Simulation summary

According to HSE06, rhombohedral Ag6AsPO8 in R3, #146 (-4.5% biaxial strain in the (10-10) plane, other dimensions held) has a calculated E_gap of 1.52 eV.

At the rev-vdW-DF2 level, monoclinic MoSe2 in C2/m, #12 (at 0.5 GPa) shows a calculated E_gap of 0.00 eV. In the lab, MoSe2 (2H, P63/mmc) at ambient pressure shows a band gap of 1.09 eV.

At the PBEsol+DMFT level, monoclinic CrPd2 in P2_1/m, #11 (-2.4% biaxial strain in the (001) plane) shows a calculated E_gap of 0.00 eV.

At the HSEsol level, anti-Ruddlesden-Popper Sr4Sb2O in I4/mmm, #139 shows a calculated E_gap of 1.45 eV.

According to r²SCAN, Zr2Co2Ni in Immm (+0.8% biaxial strain in the (001) plane) has a calculated E_gap of 0.00 eV.

According to HSE12, triclinic Pt3Ni2 in P-1, #2 (spins ferromagnetic) has a calculated E_gap of 0.00 eV.

According to HSE06, cubic Nb6WSi in Pm-3, #200 (on the lattice of V6WSi) has a calculated E_gap of 0.00 eV.

At the PBEsol level, TiZrN2 in P-6m2 shows a calculated E_gap of 0.00 eV.

At the r²SCAN level, orthorhombic ordered Ba0.5Ca0.5Pb2 in Pnma, #62 (+1.5% biaxial strain in the (010) plane) shows a calculated E_gap of 0.00 eV.

At the HSE06 level, LiBr in P63mc (at 3 GPa) shows a calculated E_gap of 6.33 eV. Measurements on LiBr (NaCl structure, Fm-3m) at ambient pressure find a band gap of 7.95 eV.

According to r²SCAN, hexagonal Mo4AuGeC2 in P-6m2, #187 has a calculated E_gap of 0.00 eV.

According to rev-vdW-DF2, Bi3InSe6 in R3m has a calculated E_gap of 0.39 eV. In the lab, Bi1.5In0.5Se3 (alloy, R-3m) shows a band gap of 0.6 eV (film, optical).

At the HSE06 level, HgIn4As4Se in R3m (+1.5% shear strain between [0001] and [1-100]) shows a calculated E_gap of 0.26 eV.

According to M06-2X, monoclinic Hf4ZrTiN4O6 in Cm, #8 has a calculated E_gap of 6.38 eV.

According to revPBE0, stannite Cu2ZnSiTe4 in I-42m has a calculated E_gap of 1.83 eV. Measurements on Cu2ZnSiTe4 (I-42m) find a band gap of 1.47 eV (stannite, 300 K, direct).

At the HSE03 level, tetragonal Ba2Ga3Al4Ge in P-4m2, #115 (+4.5% biaxial strain in the (001) plane, other dimensions held) shows a calculated E_gap of 0.00 eV.

At the LDA level, monoclinic LiYBr4 in P2/m, #10 (+2% uniaxial strain along [010], other dimensions held) shows a calculated E_gap of 2.99 eV.

At the LDA level, tetragonal Y3RhZn2 in P4/mmm, #123 shows a calculated E_gap of 0.00 eV.

According to HSE06, trigonal ordered Si0.5Sn0.5 in P-3m1, #164 (-1% uniaxial strain along [11-20]) (remark: doubtful) has a calculated E_gap of 0.82 eV.

At the r²SCAN level, Ag3BiGa2Se6 in I-4 (on the lattice of Ag3InGa2Se6) shows a calculated E_gap of 1.23 eV.

At the sX-LDA level, orthorhombic LuCuO3 in Pbcm, #57 shows a calculated E_gap of 2.54 eV.

According to LDA, cubic Ba2YNbO6 in Fm-3m, #225 has a calculated E_gap of 3.06 eV. Experiment gives Ba2YNbO6 (Fm-3m) a band gap of 3.8 eV (powder, diffuse reflectance).

At the DD-RSH-CAM level, tetragonal Y2NbVO8 in I-4m2, #119 shows a calculated E_gap of 6.60 eV.

According to HSE06+D3(BJ), monoclinic C2I4O2Pt2 in C2/c, #15 (at 1 GPa) has a calculated E_gap of 2.49 eV.

According to HSE06, trigonal PtAg2CuAl4 in P3m1, #156 has a calculated E_gap of 0.00 eV.

According to r2SCAN+D3(BJ), orthorhombic InCl3 in Immm, #71 (at 2 GPa) has a calculated E_gap of 3.00 eV.

According to r²SCAN, orthorhombic Co2AuAl4 in Imm2, #44 has a calculated E_gap of 0.00 eV.

According to LDA, orthorhombic Ga2SbPAs2 in Imm2, #44 has a calculated E_gap of 0.00 eV.

According to HSE06, Bi2O2Se in I4/mmm (+1.5% shear strain between [001] and [100]) has a calculated E_gap of 1.14 eV.

According to HSE06+D3, triclinic C2ClNO in P-1, #2 has a calculated E_gap of 5.14 eV.

According to HSE12, orthorhombic Pb2Cd2S3Te in Amm2, #38 has a calculated E_gap of 1.75 eV.

At the HSE06 level, monoclinic Y4Co4InGa in C2, #5 (no spin) shows a calculated E_gap of 0.00 eV.